Relaxed structures from a DFT study of interstitial Mn in HfZrO4 (Cmmm)

They can include metastable forms and reference structures, such as a clean host or a free molecule. Learned potentials proposed many of the starting structures, and made any amorphous part.

A periodic cell (Hf12MnO48Zr12, charge +3, atomic moments summing to 3.8 μB), relaxed in r2SCAN with forces of up to 0.20 eV/Å left:
73
Lattice="6.855 -6.8707 0 -6.855 -6.8707 0 0 0 -9.7154" pbc="T T T"
O -2.088 -6.835 -9.695
Hf -0.061 -6.747 -9.669
Hf -3.388 -3.551 -9.669
O -1.36 -3.463 -9.695
Hf 3.36 -3.377 -9.677
Hf 0.047 -0.049 -9.677
O -1.397 -10.321 -9.629
O 4.804 -6.849 -9.63
O 0.064 -12.376 -8.137
Zr 0.036 -10.253 -8.093
O -3.438 -9.001 -8.056
O 3.408 -9.013 -8.124
O -0.002 -8.155 -8.124
Zr -3.457 -6.909 -8.075
Zr 3.374 -6.916 -8.091
O 0.052 -5.519 -8.081
O -3.499 -4.778 -8.081
O 3.344 -4.793 -8.137
Zr 0.01 -3.388 -8.075
O -0.009 -1.296 -8.056
Hf -0.025 -13.646 -6.479
O -1.314 -10.318 -6.479
O 1.348 -10.251 -6.478
Hf 3.43 -10.29 -6.479
O -4.798 -6.87 -6.478
O -2.094 -6.854 -6.479
Hf -0.023 -6.878 -6.479
O 2.059 -6.917 -6.479
O 4.722 -6.851 -6.479
Hf 3.432 -3.522 -6.479
O -1.354 -3.444 -6.479
O 1.351 -3.426 -6.479
Zr 0.034 -10.252 -4.866
O -3.437 -9.001 -4.902
Zr -3.457 -6.909 -4.883
Zr 3.372 -6.915 -4.865
O 0.052 -5.519 -4.877
O -3.499 -4.778 -4.876
Zr 0.01 -3.389 -4.883
O -0.009 -1.296 -4.902
O 0.064 -12.375 -4.82
O 3.409 -9.013 -4.834
O 0 -8.155 -4.834
O 3.344 -4.793 -4.82
O -1.397 -10.319 -3.328
O -2.087 -6.835 -3.263
O 4.805 -6.847 -3.329
Hf -0.059 -6.747 -3.288
Hf -3.387 -3.55 -3.288
O -1.36 -3.462 -3.262
Hf 3.36 -3.377 -3.281
Hf 0.047 -0.05 -3.281
O -4.764 -6.907 -3.224
O 1.317 -3.391 -3.223
O 1.329 -10.11 -3.043
O 2.08 -7.054 -3.046
O -0.095 -12.472 -1.621
Zr -0.336 -10.49 -1.621
O -3.379 -8.978 -1.621
O 3.503 -8.968 -1.62
Mn 1.703 -8.584 -1.619
O -0.097 -8.2 -1.621
Zr -3.407 -6.887 -1.621
Zr 3.743 -6.678 -1.622
O -0.011 -5.527 -1.621
O -3.436 -4.77 -1.621
O 3.503 -4.697 -1.621
Zr -0.04 -3.41 -1.621
O -0.069 -1.319 -1.621
O 1.328 -10.114 -0.196
O 2.078 -7.057 -0.199
O -4.765 -6.907 -0.019
O 1.317 -3.39 -0.019

A periodic cell (Hf12MnO48Zr12, charge +1), relaxed in r2SCAN with forces of up to 0.12 eV/Å left:
73
Lattice="6.855 -6.8707 0 -6.855 -6.8707 0 0 0 -9.7154" pbc="T T T"
Hf -0.004 -13.736 -9.701
Hf -3.422 -10.308 -9.7
O 1.339 -10.321 -9.689
Hf 3.403 -10.295 -9.697
O -4.772 -6.866 -9.678
Hf 0.018 -6.876 -9.698
O 2.087 -6.854 -9.692
O 1.342 -3.434 -9.676
O -0.056 -12.414 -8.086
Zr -0.036 -10.309 -8.089
O -3.431 -8.984 -8.086
O 3.402 -8.98 -8.087
O 0.022 -8.191 -8.087
Zr -3.382 -6.887 -8.09
Zr 3.449 -6.868 -8.087
O -0.032 -5.561 -8.085
O 3.481 -4.762 -8.087
O -3.397 -4.741 -8.084
Zr -0.05 -3.415 -8.089
O 0 -1.319 -8.087
Hf -0.001 -13.737 -6.473
O 1.338 -10.319 -6.484
Hf 3.4 -10.294 -6.479
O -4.768 -6.866 -6.495
Hf 0.022 -6.88 -6.474
O 2.089 -6.855 -6.479
O 1.339 -3.433 -6.497
Hf 3.431 -3.438 -6.475
O -1.347 -10.241 -6.448
O -2.062 -6.962 -6.442
O 4.768 -6.938 -6.447
O -1.369 -3.334 -6.44
O -0.047 -12.414 -4.875
Zr -3.471 -6.927 -4.865
Zr 3.423 -6.869 -4.853
O -0.063 -5.492 -4.924
O -3.357 -4.805 -4.925
O 3.458 -4.766 -4.868
Zr 0.044 -3.37 -4.866
Zr 0.019 -10.296 -4.844
O -3.464 -9.006 -4.832
O 0.037 -1.295 -4.83
O 3.185 -9.014 -4.702
O 0.215 -8.151 -4.712
Hf -0.017 -13.678 -3.228
O 1.383 -10.597 -3.232
O -1.336 -10.273 -3.229
Mn 1.668 -8.615 -3.223
O 4.757 -6.913 -3.228
O -4.784 -6.818 -3.229
O -2.114 -6.847 -3.227
Hf -0.095 -6.618 -3.228
O 2.047 -6.645 -3.229
Hf -3.331 -3.674 -3.229
O -1.314 -3.45 -3.228
O 1.356 -3.485 -3.229
Hf 3.446 -3.483 -3.229
O 3.185 -9.017 -1.749
O 0.216 -8.149 -1.741
O -0.045 -12.414 -1.583
Zr 0.024 -10.294 -1.619
O -3.465 -9.006 -1.626
Zr -3.473 -6.926 -1.59
Zr 3.42 -6.868 -1.606
O 3.458 -4.766 -1.589
Zr 0.046 -3.371 -1.589
O 0.037 -1.295 -1.627
O -0.063 -5.492 -1.534
O -3.363 -4.805 -1.534
O -1.346 -10.24 -0.011
O -2.063 -6.963 -0.017
O 4.766 -6.936 -0.011
O -1.37 -3.336 -0.019

A periodic cell (Hf12MnO48Zr12, charge +1, atomic moments summing to 2 μB), relaxed in r2SCAN with forces of up to 0.10 eV/Å left:
73
Lattice="6.855 -6.8707 0 -6.855 -6.8707 0 0 0 -9.7154" pbc="T T T"
Hf -0.007 -13.729 -9.694
Hf -3.44 -10.287 -9.694
O -1.357 -10.253 -9.706
O 1.329 -10.296 -9.705
Hf 3.401 -10.275 -9.7
O -4.781 -6.856 -9.681
Hf 0.004 -6.872 -9.697
O 4.764 -6.898 -9.705
O 2.077 -6.85 -9.706
O 1.333 -3.421 -9.681
O -0.036 -12.403 -8.086
Zr -0.019 -10.296 -8.086
O -3.439 -8.964 -8.087
O 3.393 -8.961 -8.088
O 0.013 -8.184 -8.085
Zr -3.395 -6.859 -8.086
Zr 3.421 -6.851 -8.085
O -0.038 -5.55 -8.083
O -3.409 -4.726 -8.09
O 3.442 -4.745 -8.086
Zr -0.053 -3.417 -8.086
O -0.009 -1.312 -8.087
Hf -0.007 -13.731 -6.478
Hf -3.44 -10.288 -6.479
O -1.358 -10.253 -6.466
O 1.33 -10.297 -6.468
Hf 3.402 -10.274 -6.477
O -4.782 -6.854 -6.491
Hf 0.005 -6.873 -6.472
O 2.078 -6.852 -6.466
O 4.764 -6.896 -6.467
O 1.333 -3.42 -6.492
O -2.076 -6.935 -6.446
O -1.371 -3.344 -6.448
O -0.051 -12.408 -4.871
Zr -0.025 -10.306 -4.861
Zr -3.478 -6.909 -4.868
Zr 3.437 -6.844 -4.861
O -0.056 -5.487 -4.921
O -3.39 -4.789 -4.925
O 3.454 -4.742 -4.869
Zr 0.03 -3.367 -4.868
O -3.467 -8.987 -4.835
O 0.018 -1.289 -4.834
O 3.285 -8.998 -4.739
O 0.137 -8.15 -4.728
Hf -0.023 -13.682 -3.228
O 1.355 -10.531 -3.23
O -1.349 -10.259 -3.23
Mn 1.692 -8.578 -3.23
O 4.757 -6.889 -3.228
O -4.794 -6.812 -3.229
O -2.131 -6.808 -3.229
Hf -0.11 -6.618 -3.226
O 2.053 -6.632 -3.227
Hf -3.338 -3.654 -3.233
O -1.317 -3.467 -3.228
O 1.347 -3.463 -3.229
Hf 3.432 -3.461 -3.23
O 3.265 -8.995 -1.731
O 0.118 -8.146 -1.718
O -0.051 -12.407 -1.587
Zr -0.025 -10.301 -1.599
O -3.465 -8.987 -1.622
Zr -3.477 -6.908 -1.59
Zr 3.437 -6.84 -1.594
O 3.455 -4.74 -1.589
Zr 0.031 -3.366 -1.59
O 0.019 -1.288 -1.623
O -0.057 -5.485 -1.533
O -3.39 -4.788 -1.537
O -2.078 -6.93 -0.009
O -1.373 -3.339 -0.012

A periodic cell (Hf12MnO48Zr12, charge +1, atomic moments summing to 3.8 μB), relaxed in r2SCAN with forces of up to 0.24 eV/Å left:
73
Lattice="6.855 -6.8707 0 -6.855 -6.8707 0 0 0 -9.7154" pbc="T T T"
O -1.362 -10.288 -9.676
Hf 3.408 -10.27 -9.707
O -4.766 -6.87 -9.694
O -2.068 -6.925 -9.712
Hf 0.017 -6.905 -9.708
O 4.785 -6.887 -9.677
O -1.363 -3.376 -9.71
O 1.334 -3.436 -9.694
Hf 3.403 -3.415 -9.689
Hf 0.019 -0.021 -9.688
O 0.013 -12.425 -8.087
Zr 0.03 -10.318 -8.086
O -3.444 -8.966 -8.087
O 3.381 -8.965 -8.086
O 0.042 -8.21 -8.087
Zr 3.393 -6.857 -8.087
Zr -3.395 -6.846 -8.086
O -0.008 -5.574 -8.088
O -3.423 -4.731 -8.086
O 3.41 -4.75 -8.086
Zr -0.036 -3.459 -8.085
O 0.012 -1.338 -8.086
O -1.362 -10.288 -6.496
Hf 3.407 -10.271 -6.465
Hf -6.835 -6.889 -6.484
O -4.766 -6.867 -6.479
O -2.068 -6.927 -6.462
Hf 0.016 -6.904 -6.467
O 4.785 -6.887 -6.496
O -1.363 -3.38 -6.461
O 1.335 -3.433 -6.479
Hf 3.405 -3.412 -6.485
O 1.328 -10.309 -6.437
O 2.095 -6.868 -6.438
O -0.049 -12.432 -4.872
Zr -0.089 -10.35 -4.872
Zr -3.441 -6.903 -4.866
Zr 3.514 -6.822 -4.874
O -0.041 -5.512 -4.921
O -3.389 -4.79 -4.918
O 3.469 -4.742 -4.872
Zr 0.009 -3.399 -4.866
O -3.452 -8.991 -4.835
O 3.358 -8.988 -4.77
O 0.061 -8.185 -4.77
O 0.02 -1.313 -4.836
Hf 0.02 -13.72 -3.229
O 1.338 -10.524 -3.228
O -1.372 -10.289 -3.228
Mn 1.703 -8.586 -3.231
O 4.795 -6.886 -3.229
O -4.772 -6.829 -3.229
O -2.112 -6.821 -3.229
Hf -0.084 -6.652 -3.23
O 2.087 -6.651 -3.229
Hf -3.35 -3.646 -3.228
O -1.32 -3.483 -3.229
O 1.34 -3.476 -3.229
Hf 3.404 -3.454 -3.228
O 3.364 -8.989 -1.687
O 0.067 -8.186 -1.69
O -0.046 -12.432 -1.585
Zr -0.091 -10.353 -1.583
O -3.452 -8.991 -1.621
Zr -3.442 -6.904 -1.593
Zr 3.511 -6.826 -1.585
O 3.472 -4.743 -1.585
Zr 0.008 -3.4 -1.593
O 0.02 -1.313 -1.622
O -0.043 -5.513 -1.538
O -3.391 -4.79 -1.537
O 1.328 -10.307 -0.02
O 2.095 -6.866 -0.02

A periodic cell (Hf12MnO48Zr12, charge -1), relaxed in r2SCAN with forces of up to 0.18 eV/Å left:
73
Lattice="6.855 -6.8707 0 -6.855 -6.8707 0 0 0 -9.7154" pbc="T T T"
O -4.794 -6.902 -9.711
O 2.023 -6.911 -9.688
O 1.378 -3.445 -9.679
Hf -0.057 -6.799 -9.598
O -2.146 -6.742 -9.618
O -0.005 -12.401 -8.093
Zr 0.007 -10.274 -8.143
O -3.411 -9 -8.114
O 3.454 -9.004 -8.125
Zr -3.468 -6.902 -8.071
Zr 3.437 -6.887 -8.133
O -3.443 -4.753 -8.124
O 3.468 -4.778 -8.099
Zr 0 -3.382 -8.096
O 0.008 -1.303 -8.121
O -0.004 -8.174 -8.041
O -0.034 -5.499 -7.98
Hf -3.404 -10.326 -6.487
O -1.319 -10.259 -6.488
O 1.373 -10.332 -6.506
O -4.793 -6.888 -6.456
O 2.098 -6.854 -6.507
O 4.786 -6.925 -6.525
Hf -3.413 -3.443 -6.513
O -1.332 -3.378 -6.469
O 1.369 -3.432 -6.485
Hf -0.018 -0.029 -6.484
O -2.073 -6.972 -6.449
Hf 0.027 -6.846 -6.391
O -3.353 -4.839 -4.961
O -0.02 -12.424 -4.884
Zr 0.026 -10.346 -4.904
O -3.437 -9.026 -4.853
Zr 3.45 -6.925 -4.858
O 3.526 -4.76 -4.899
Zr 0.045 -3.462 -4.86
O 3.411 -9.069 -4.829
O 0.327 -8.217 -4.798
Zr -3.44 -6.956 -4.848
O -0.09 -5.544 -4.823
O 0.008 -1.324 -4.841
Mn 1.899 -8.548 -3.361
O 2.03 -6.551 -3.369
O 1.441 -10.492 -3.307
O -1.301 -10.243 -3.274
O -2.106 -6.903 -3.25
Hf -3.284 -3.707 -3.274
O 1.396 -3.443 -3.253
Hf -0.014 -13.694 -3.216
O 4.779 -6.862 -3.221
O -4.761 -6.837 -3.212
O -1.275 -3.461 -3.212
Hf 3.484 -3.527 -3.248
Hf -0.019 -6.929 -3.063
O 3.277 -9.072 -1.804
Zr 0.1 -10.072 -1.691
Zr 3.277 -6.95 -1.694
O 0.011 -12.363 -1.631
O -3.424 -9.028 -1.624
Zr -3.409 -6.957 -1.578
O -3.354 -4.828 -1.576
O 3.428 -4.781 -1.615
Zr 0.102 -3.406 -1.607
O 0.033 -1.301 -1.626
O 0.056 -5.515 -1.539
O -0.486 -8.098 -1.357
O 4.742 -6.925 -0.055
Hf -0.046 -13.656 -0.04
Hf -3.364 -10.352 -0.012
O -1.316 -10.327 -0.006
O 1.381 -10.238 -0.02
Hf -3.409 -3.458 -0.017
O -1.329 -3.39 -0.033

A periodic cell (Hf12MnO48Zr12, charge -1, atomic moments summing to 2.1 μB), relaxed in r2SCAN with forces of up to 0.14 eV/Å left:
73
Lattice="6.855 -6.8707 0 -6.855 -6.8707 0 0 0 -9.7154" pbc="T T T"
O 1.358 -10.352 -9.657
Hf -3.413 -10.312 -9.697
O 4.769 -6.881 -9.677
Hf 6.83 -6.865 -9.706
O 2.071 -6.812 -9.687
Hf -3.435 -3.462 -9.696
O 1.353 -3.423 -9.705
O -1.367 -10.294 -9.64
O 0.005 -12.395 -8.092
Zr -0.004 -10.251 -8.061
O -3.433 -8.982 -8.079
O 3.433 -8.987 -8.097
O 0.007 -8.143 -8.113
Zr -3.446 -6.877 -8.102
Zr 3.406 -6.878 -8.102
O -0.037 -5.476 -8.131
O -3.417 -4.757 -8.091
O 3.424 -4.764 -8.085
Zr -0.005 -3.368 -8.095
O -0.004 -1.293 -8.072
Hf -0.004 -13.663 -6.457
Hf -3.386 -10.325 -6.475
O -1.34 -10.322 -6.453
O -4.787 -6.87 -6.477
O 2.071 -6.877 -6.463
O 4.767 -6.867 -6.48
O -2.116 -6.815 -6.521
Hf -0.016 -6.78 -6.519
Hf -3.42 -3.428 -6.473
O -1.333 -3.402 -6.47
O 1.365 -3.427 -6.494
O 1.369 -10.262 -6.443
O -0.233 -8.124 -5.05
O -3.428 -8.999 -4.862
Zr -3.426 -6.913 -4.883
Zr 3.464 -6.877 -4.876
O 0 -5.505 -4.882
O -3.353 -4.804 -4.913
Zr 0.051 -3.411 -4.87
O 0.001 -1.3 -4.863
O -0.021 -12.395 -4.845
Zr 0.047 -10.178 -4.777
O 3.435 -9.015 -4.827
O 3.413 -4.77 -4.849
O 1.45 -10.581 -3.252
O -4.781 -6.857 -3.253
Hf -0.077 -6.919 -3.313
O 2.043 -6.835 -3.29
Hf -3.312 -3.608 -3.253
Hf -0.008 -13.718 -3.242
O -1.365 -10.316 -3.244
O -2.134 -6.902 -3.235
O 4.765 -6.887 -3.246
Hf 3.442 -3.454 -3.229
O -1.285 -3.449 -3.249
O 1.371 -3.409 -3.238
Mn 1.647 -8.704 -2.583
O -0.011 -5.535 -1.657
O -0.035 -12.461 -1.599
Zr -0.037 -10.34 -1.595
O -3.426 -8.992 -1.608
O 3.457 -9.015 -1.637
Zr -3.466 -6.91 -1.617
Zr 3.432 -6.856 -1.609
O -3.371 -4.798 -1.577
O 3.434 -4.737 -1.605
Zr 0.031 -3.436 -1.617
O 0.007 -1.325 -1.619
O -0.028 -8.178 -1.513
O -4.793 -6.874 -0.002
O -2.105 -6.869 -0.003
Hf -0.025 -6.793 -0.013
O -1.34 -3.402 -0.009

A periodic cell (Hf12MnO48Zr12, charge +5), relaxed in r2SCAN with forces of up to 0.22 eV/Å left:
73
Lattice="6.855 -6.8707 0 -6.855 -6.8707 0 0 0 -9.7154" pbc="T T T"
Hf -6.799 -6.918 -9.672
O -2.091 -6.83 -9.714
Hf -0.091 -6.728 -9.659
Hf -3.355 -3.567 -9.657
O -1.355 -3.467 -9.712
Hf 3.351 -3.38 -9.67
O -1.386 -10.307 -9.633
O 4.797 -6.858 -9.631
O 0.086 -12.346 -8.157
O 3.322 -4.819 -8.153
Zr 0.024 -10.23 -8.074
O 3.4 -9.026 -8.121
O 0.009 -8.14 -8.121
Zr -3.434 -6.929 -8.071
Zr 3.357 -6.938 -8.1
O 0.081 -5.512 -8.088
O -3.524 -4.787 -8.09
Zr -0.008 -3.367 -8.07
O -3.433 -9.018 -8.049
O -0.007 -1.279 -8.05
Hf 0.024 -13.621 -6.491
O -1.321 -10.312 -6.496
Hf 3.415 -10.315 -6.477
O 1.333 -10.244 -6.471
O -4.784 -6.867 -6.48
Hf -0.005 -6.852 -6.472
O 2.08 -6.925 -6.469
O 4.732 -6.852 -6.514
O -2.077 -6.846 -6.474
O -1.368 -3.452 -6.475
Hf 3.389 -3.543 -6.486
O 1.339 -3.429 -6.478
Zr -0.036 -10.239 -4.917
O -3.427 -9.021 -4.912
Zr -3.451 -6.933 -4.889
Zr 3.478 -6.925 -4.938
O 0.062 -5.51 -4.856
O -3.514 -4.787 -4.859
Zr 0.005 -3.366 -4.889
O -0.027 -1.274 -4.914
O 0.06 -12.352 -4.806
O 3.408 -9.019 -4.825
O 0.002 -8.148 -4.824
O 3.345 -4.821 -4.808
O -1.382 -10.294 -3.312
Hf -6.803 -6.92 -3.283
O 4.787 -6.876 -3.305
Hf -0.122 -6.732 -3.298
Hf -3.332 -3.568 -3.298
Hf 3.355 -3.379 -3.285
O -4.771 -6.925 -3.238
O -2.104 -6.84 -3.242
O -1.347 -3.459 -3.243
O 1.322 -3.374 -3.237
O 1.388 -9.92 -2.945
O 2.001 -7.265 -2.917
Mn 1.701 -8.588 -1.674
O -0.07 -12.445 -1.623
Zr -0.362 -10.488 -1.612
O -3.384 -8.991 -1.62
O 3.474 -8.971 -1.606
O -0.07 -8.204 -1.602
Zr -3.459 -6.903 -1.616
Zr 3.765 -6.684 -1.603
O 0.039 -5.532 -1.627
O -3.489 -4.766 -1.622
O 3.489 -4.72 -1.624
Zr 0.005 -3.394 -1.617
O -0.067 -1.308 -1.619
O 1.367 -9.941 -0.288
O 2.047 -7.209 -0.271
O -4.764 -6.922 -0.001
O 1.317 -3.377 -0.004

A periodic cell (Hf12MnO48Zr12, charge +5, atomic moments summing to 3.8 μB), relaxed in r2SCAN with forces of up to 0.22 eV/Å left:
73
Lattice="6.855 -6.8707 0 -6.855 -6.8707 0 0 0 -9.7154" pbc="T T T"
Hf -6.806 -6.904 -9.679
O -2.096 -6.843 -9.696
Hf -0.091 -6.747 -9.675
Hf -3.359 -3.552 -9.676
O -1.353 -3.454 -9.695
Hf 3.359 -3.392 -9.679
O -1.394 -10.319 -9.614
O 4.801 -6.85 -9.615
O 0.081 -12.35 -8.146
Zr 0.034 -10.222 -8.086
O 3.407 -9.028 -8.113
O -0.001 -8.141 -8.113
Zr -3.459 -6.923 -8.076
Zr 3.37 -6.948 -8.088
O 0.071 -5.508 -8.097
O -3.518 -4.789 -8.097
O 3.329 -4.819 -8.146
Zr 0.012 -3.375 -8.077
O -3.438 -9.017 -8.046
O -0.008 -1.28 -8.046
Hf -0.013 -13.62 -6.481
O -1.305 -10.309 -6.482
O 1.348 -10.249 -6.48
O -4.804 -6.871 -6.475
O 2.06 -6.919 -6.478
O 4.713 -6.86 -6.485
O -2.095 -6.84 -6.48
Hf -0.024 -6.842 -6.479
Hf -3.423 -3.456 -6.477
O -1.352 -3.457 -6.48
Hf 3.421 -3.549 -6.479
O 1.356 -3.426 -6.478
Zr 0.02 -10.222 -4.886
O -3.435 -9.018 -4.913
Zr -3.454 -6.922 -4.88
Zr 3.392 -6.945 -4.888
O 0.067 -5.509 -4.858
O -3.515 -4.788 -4.857
Zr 0.007 -3.375 -4.881
O -0.013 -1.28 -4.913
O 0.077 -12.349 -4.812
O 3.409 -9.027 -4.843
O 0.001 -8.141 -4.843
O 3.329 -4.818 -4.811
O -1.395 -10.318 -3.344
Hf -6.803 -6.906 -3.28
O -2.093 -6.846 -3.26
O 4.803 -6.849 -3.345
Hf -0.085 -6.748 -3.28
Hf -3.361 -3.547 -3.28
O -1.354 -3.451 -3.26
Hf 3.356 -3.392 -3.28
O -4.767 -6.923 -3.225
O 1.32 -3.374 -3.227
O 1.358 -9.969 -2.951
O 2.049 -7.2 -2.949
O -0.09 -12.447 -1.622
Zr -0.371 -10.467 -1.622
O -3.36 -8.992 -1.621
O 3.511 -8.972 -1.617
Mn 1.703 -8.584 -1.618
O -0.104 -8.196 -1.618
Zr -3.425 -6.895 -1.621
Zr 3.779 -6.701 -1.625
O -0.003 -5.521 -1.62
O -3.444 -4.776 -1.622
O 3.498 -4.722 -1.622
Zr -0.023 -3.403 -1.621
O -0.087 -1.306 -1.621
O 1.356 -9.972 -0.279
O 2.052 -7.195 -0.276
O -4.769 -6.922 -0.017
O 1.322 -3.375 -0.018

A periodic cell (Hf12MnO48Zr12, atomic moments summing to 1.1 μB), relaxed in r2SCAN with forces of up to 0.12 eV/Å left:
73
Lattice="6.855 -6.8707 0 -6.855 -6.8707 0 0 0 -9.7154" pbc="T T T"
Hf -0.01 -13.707 -9.708
Hf -3.395 -10.306 -9.7
O -1.344 -10.254 -9.709
O 1.354 -10.307 -9.691
O -4.781 -6.872 -9.685
O -2.09 -6.908 -9.704
O 2.073 -6.854 -9.691
Hf -0.009 -6.841 -9.669
O 1.358 -3.423 -9.684
O -0.043 -12.404 -8.086
Zr -0.022 -10.289 -8.088
O -3.43 -8.99 -8.085
O 3.423 -8.986 -8.106
O 0.009 -8.168 -8.069
Zr -3.404 -6.892 -8.082
Zr 3.426 -6.879 -8.08
O -3.392 -4.761 -8.127
O 3.467 -4.769 -8.09
Zr -0.021 -3.395 -8.091
O -0.009 -1.303 -8.087
O -0.032 -5.525 -8.044
Hf -3.396 -10.328 -6.469
O 1.364 -10.316 -6.491
O -1.339 -10.243 -6.454
O -4.784 -6.865 -6.489
Hf 0.002 -6.856 -6.451
O 2.08 -6.863 -6.473
O 4.759 -6.902 -6.461
Hf 6.838 -6.852 -6.467
Hf -3.43 -3.442 -6.5
O -1.34 -3.38 -6.465
O 1.357 -3.416 -6.49
O -2.078 -6.95 -6.439
O -0.043 -12.421 -4.875
Zr -3.489 -6.931 -4.861
Zr 3.419 -6.907 -4.851
O -0.061 -5.494 -4.879
O -3.359 -4.82 -4.933
O 3.434 -4.783 -4.863
Zr 0.048 -3.374 -4.871
Zr 0.057 -10.276 -4.806
O -3.454 -9.01 -4.838
O 3.405 -9.038 -4.84
O 0.014 -1.295 -4.833
O 0.214 -8.135 -4.746
Hf -3.313 -3.635 -3.271
Hf -0.027 -13.658 -3.224
O 1.432 -10.672 -3.23
O -1.36 -10.334 -3.239
Mn 1.582 -8.697 -3.228
O -2.131 -6.864 -3.236
O 4.746 -6.906 -3.218
O -4.793 -6.842 -3.221
Hf -0.112 -6.671 -3.187
O 2.031 -6.735 -3.216
O 1.363 -3.462 -3.234
Hf 3.453 -3.486 -3.236
O -1.295 -3.435 -3.222
O 3.172 -9.008 -1.763
Zr 0.046 -10.233 -1.661
O -0.05 -12.411 -1.584
O -3.442 -9.002 -1.624
O 0.009 -8.098 -1.591
Zr -3.471 -6.916 -1.588
Zr 3.418 -6.863 -1.589
O -3.331 -4.801 -1.568
O 3.429 -4.773 -1.593
Zr 0.059 -3.358 -1.595
O 0.025 -1.286 -1.622
O -0.039 -5.473 -1.538
Hf 3.407 -10.312 -0.005
O 4.757 -6.929 -0.004
O -1.357 -3.336 -0.023

A periodic cell (Hf12MnO48Zr12, atomic moments summing to 3 μB), relaxed in r2SCAN with forces of up to 0.18 eV/Å left:
73
Lattice="6.855 -6.8707 0 -6.855 -6.8707 0 0 0 -9.7154" pbc="T T T"
Hf -3.41 -10.299 -9.699
O -1.345 -10.273 -9.682
O 1.357 -10.304 -9.703
Hf 3.431 -10.289 -9.704
O -4.783 -6.875 -9.69
O -2.087 -6.925 -9.713
Hf -0.006 -6.887 -9.707
O 2.074 -6.872 -9.714
O 4.764 -6.9 -9.688
Hf 6.842 -6.875 -9.697
O -1.342 -3.373 -9.711
O 1.358 -3.425 -9.692
O -0.009 -12.422 -8.087
Zr 0.001 -10.311 -8.086
O -3.432 -8.975 -8.087
O 3.41 -8.977 -8.086
O 0.018 -8.193 -8.087
Zr -3.416 -6.865 -8.085
Zr 3.412 -6.865 -8.085
O -0.026 -5.559 -8.086
O 3.43 -4.757 -8.086
O -3.395 -4.749 -8.086
Zr -0.009 -3.44 -8.087
O -0.003 -1.329 -8.086
Hf -3.411 -10.299 -6.476
O -1.347 -10.272 -6.49
O 1.357 -10.305 -6.468
Hf 3.43 -10.29 -6.468
O -4.784 -6.872 -6.481
O -2.085 -6.928 -6.459
Hf -0.006 -6.89 -6.467
O 2.074 -6.875 -6.459
O 4.763 -6.899 -6.484
Hf 6.841 -6.875 -6.475
O -1.343 -3.377 -6.462
O 1.357 -3.422 -6.482
O -0.061 -12.437 -4.881
Zr 0 -10.317 -4.858
Zr -3.469 -6.915 -4.864
Zr 3.442 -6.86 -4.859
O -0.035 -5.487 -4.93
O -3.378 -4.802 -4.918
O 3.471 -4.751 -4.873
Zr 0.038 -3.377 -4.865
O -3.443 -8.996 -4.833
O 3.384 -9.015 -4.779
O 0.039 -8.139 -4.766
O 0.014 -1.305 -4.832
Hf -0.018 -13.679 -3.229
O 1.375 -10.639 -3.234
O -1.335 -10.287 -3.231
Mn 1.576 -8.618 -3.219
O 4.762 -6.898 -3.229
O -4.792 -6.842 -3.229
O -2.134 -6.808 -3.229
Hf -0.109 -6.614 -3.231
O 2.072 -6.628 -3.228
Hf -3.341 -3.641 -3.228
O -1.3 -3.493 -3.229
O 1.364 -3.471 -3.229
Hf 3.453 -3.479 -3.23
O 3.385 -9.016 -1.677
O 0.036 -8.137 -1.692
O -0.058 -12.437 -1.577
Zr 0.004 -10.313 -1.605
O -3.443 -8.996 -1.625
Zr -3.469 -6.915 -1.595
Zr 3.445 -6.858 -1.596
O 3.475 -4.75 -1.585
Zr 0.038 -3.377 -1.593
O 0.014 -1.304 -1.627
O -0.039 -5.487 -1.529
O -3.381 -4.802 -1.539

A periodic cell (Hf12MnO48Zr12, charge +2, atomic moments summing to 2.9 μB), relaxed in r2SCAN with forces of up to 0.13 eV/Å left:
73
Lattice="6.855 -6.8707 0 -6.855 -6.8707 0 0 0 -9.7154" pbc="T T T"
Hf -6.833 -6.881 -9.693
O -2.102 -6.833 -9.7
Hf -0.064 -6.761 -9.679
Hf -3.386 -3.539 -9.678
O -1.347 -3.465 -9.7
Hf 3.385 -3.415 -9.693
O -1.383 -10.332 -9.64
O 4.789 -6.835 -9.644
O 0.057 -12.377 -8.119
Zr 0.037 -10.258 -8.093
O -3.431 -9.004 -8.073
O 3.43 -9.011 -8.119
O -0.023 -8.158 -8.119
Zr -3.463 -6.911 -8.08
Zr 3.375 -6.912 -8.094
O 0.03 -5.517 -8.082
O -3.475 -4.781 -8.079
O 3.349 -4.792 -8.121
Zr 0.015 -3.386 -8.081
O -0.017 -1.293 -8.073
Hf -0.031 -13.669 -6.479
O -1.317 -10.314 -6.477
O 1.356 -10.25 -6.477
O -4.802 -6.882 -6.478
O -2.102 -6.862 -6.479
Hf -0.031 -6.873 -6.48
O 2.051 -6.918 -6.481
O 4.724 -6.855 -6.481
Hf 3.438 -3.499 -6.479
Hf -3.417 -3.425 -6.478
O -1.346 -3.435 -6.479
O 1.354 -3.416 -6.479
Zr 0.033 -10.257 -4.863
O -3.43 -9.005 -4.884
Zr -3.462 -6.912 -4.877
Zr 3.371 -6.91 -4.864
O 0.029 -5.517 -4.878
O -3.477 -4.78 -4.876
Zr 0.016 -3.386 -4.877
O -0.016 -1.293 -4.885
O 0.058 -12.376 -4.837
O 3.431 -9.01 -4.839
O -0.022 -8.157 -4.839
O 3.35 -4.791 -4.838
O -1.382 -10.333 -3.314
Hf -6.832 -6.882 -3.264
O -2.101 -6.833 -3.257
Hf -0.061 -6.759 -3.279
O 4.79 -6.836 -3.318
Hf -3.383 -3.536 -3.279
O -1.345 -3.464 -3.257
Hf 3.385 -3.416 -3.264
O -4.777 -6.904 -3.23
O 1.33 -3.394 -3.229
O 1.357 -10.118 -3.098
O 2.054 -7.032 -3.109
O -0.052 -12.437 -1.622
Zr -0.242 -10.403 -1.618
O -3.385 -8.989 -1.621
O 3.55 -8.991 -1.621
Mn 1.703 -8.584 -1.62
O -0.144 -8.177 -1.621
Zr -3.427 -6.894 -1.622
Zr 3.649 -6.765 -1.624
O 0.004 -5.519 -1.621
O -3.45 -4.779 -1.622
O 3.459 -4.731 -1.62
Zr -0.021 -3.403 -1.621
O -0.062 -1.308 -1.621
O 1.354 -10.137 -0.132
O 2.05 -7.05 -0.144
O -4.777 -6.903 -0.013
O 1.329 -3.393 -0.013
